- AgCuIn2Te4 (space group I-42m): B3LYP calculated minimum direct energy gap 0.921 eV
- Ga2AlBAs4 (space group P3m1): DFT-HSE06 calculated minimum direct energy gap 0.577 eV, hole eff. mass (directional harmonic avg.) 0.194 m_0, modulus of rigidity (Hill average) 51.88 GPa, Hill Young's modulus EH 128.4 GPa, elastic constant C11 149.4 GPa, elastic constant C12 46.64 GPa
- Ba4Pd4Te3Se (space group Imm2): DFT-HSE06 calculated minimum direct energy gap 0.597 eV
- MgCdHgSe3 (space group P-4m2): DFT-r2SCAN calculated minimum direct energy gap 0.940 eV
- GaAl3P2As2 (space group Amm2), pressurized to 6 GPa: revM06 calculated minimum direct energy gap 3.368 eV
- Rb2PbGeBr6 (space group R-3), pressurized to 3 GPa: GLLB-SC calculated minimum direct energy gap 2.163 eV
- InSc2AlSb4 (space group R3m): GAM calculated minimum direct energy gap 0.527 eV
- wurtzite AlN (space group P63mc): r²SCANh calculated minimum direct energy gap 5.711 eV [lab value: band gap = 6.2 eV (2H, 300 K)]
- Rb4AuHCl2 (space group P2/m), on the lattice of Cs4AuHCl2: LDA (VWN) calculated minimum direct energy gap 1.987 eV
- CaWO4 (space group I41/a): vdW-DF-cx calculated minimum direct energy gap 3.917 eV
- In2Ga3P3As2 (space group R3m), +1% biaxial strain parallel to (11-20): TASK calculated minimum direct energy gap 0.993 eV
- Pb4SSe2Te (space group R3m): optB88-vdW calculated minimum direct energy gap 0.534 eV
- Al3BN4 (space group P-43m), biaxially strained by +1% in the (110) plane, cell otherwise fixed: DD-RSH-CAM calculated minimum direct energy gap 5.450 eV
- Mg3Nb2O8 (space group R-3m): DFT-HSE06 calculated minimum direct energy gap 6.175 eV
- Ba2AgAs (space group Fm-3m): DFT-r2SCAN calculated minimum direct energy gap 0.756 eV
- CsAuZnSe2 (space group Cmme), +3.38% shear strain between [001] and [100]: DFT-HSE06 calculated minimum direct energy gap 2.808 eV
- MgZnTe2 (space group Pmc21): DFT-HSE06 calculated minimum direct energy gap 2.539 eV
- AgZnF3 (space group Pm-3m), on the lattice of KZnF3: DFT-HSE06 calculated minimum direct energy gap 4.517 eV
- orthorhombic MgSiN2 (space group Pna21), +1.2% uniaxial strain along [100]: M05 calculated minimum direct energy gap 7.284 eV [lab value: MgSiN2 (Pna21): smallest direct gap = 6.35 eV (film, optical transmittance)]
- SrSc2O4 (space group P21/m): DFT-HSE06 calculated minimum direct energy gap 5.800 eV
- Na2HfSO6 (space group R-3): DFT-r2SCAN calculated minimum direct energy gap 3.665 eV
- BaYS2F (space group P4/mmm): DFT-HSE06 calculated minimum direct energy gap 3.247 eV, hole eff. mass (directional harmonic avg.) 0.555 m_0
- WO3 (space group P21/c): r²SCAN+SOC calculated minimum direct energy gap 2.177 eV [lab value: WO3 (monoclinic, P21/c): band gap = 2.8 eV]
- Ba2Sb2Se5 (space group P21/c): GW (G0W0 from r²SCAN) calculated minimum direct energy gap 2.042 eV
- t-HfO2, [001]–[110] shear strain: +1.8%: DFT-HSE06 calculated minimum direct energy gap 6.422 eV, E_strained − E_unstrained 0.253 meV per atom, shear stress σs 0.406 GPa [lab value: unstrained HfO2 (phase not stated): smallest direct gap = 5.9 eV]
- Ga4P2AsSb (space group I-4), lattice parameters set to Al4P2AsSb values: DFT-HSE06 calculated minimum direct energy gap 1.441 eV
- Mo3WO12 (space group P1): HISS+SOC calculated minimum direct energy gap 3.434 eV
- SrIr2P2 (space group P3221): PBE0-1/3 calculated minimum direct energy gap 1.500 eV
- FrCs3I4 (space group Cmmm): DFT-HSE06 calculated minimum direct energy gap 4.754 eV, modulus of rigidity (Hill average) 4.13 GPa, Hill Young's modulus EH 10.68 GPa, VRH Poisson's ratio 0.293, longitudinal sound velocity vl (polycrystalline) 1.910 km/s, polycrystalline shear wave velocity 1.033 km/s
- GaAl3P3As (space group P3m1): DD-RSH-CAM calculated minimum direct energy gap 2.522 eV
- ZnMoO4 (space group P21/c), -0.5% biaxial strain in the (001) plane: HISS calculated minimum direct energy gap 6.512 eV [lab value: unstrained ZnMoO4 (wolframite, P2/c): band gap = 3.22 eV]
- Zn4S2SeTe (space group Pm), +1.6% uniaxial strain along [100], other dimensions held: r²SCAN+D3(BJ) calculated minimum direct energy gap 1.358 eV